First-principles data

AlYSc₃N₅ in #160 by PBE → ΔE_f -1.62 eV per atom
Mg₅S₃SeTe in #44 by r2SCAN → ΔE_f -1.47 eV per atom
SnCu₂Ni in #59 by PBE → ΔE_f -0.02 eV per atom [experimental value: SnCu2Ni (alloy, Fm-3m): formation enthalpy -56.39 kJ/mol (298 K, tin solution drop calorimetry)]
AlSc₂YN₄ in #119 by PET-OMAD-S (machine-learned potential) → ΔE_f -1.66 eV per atom
CuYK₂I₆ in #225 by PBE → ΔE_f -1.23 eV per atom
Bi₂La in #64 by optB88-vdW (remark: doubtful: it includes the strain energy of another functional's geometry) → ΔE_f -0.69 eV per atom
Ni₃Pt₂Fe₂ in #139 by PBE → ΔE_f -0.06 eV per atom
jacutingaite (HgPt₂Se₃) by LAK (remark: doubtful: it includes the strain energy of another functional's geometry) → ΔE_f -0.36 eV per atom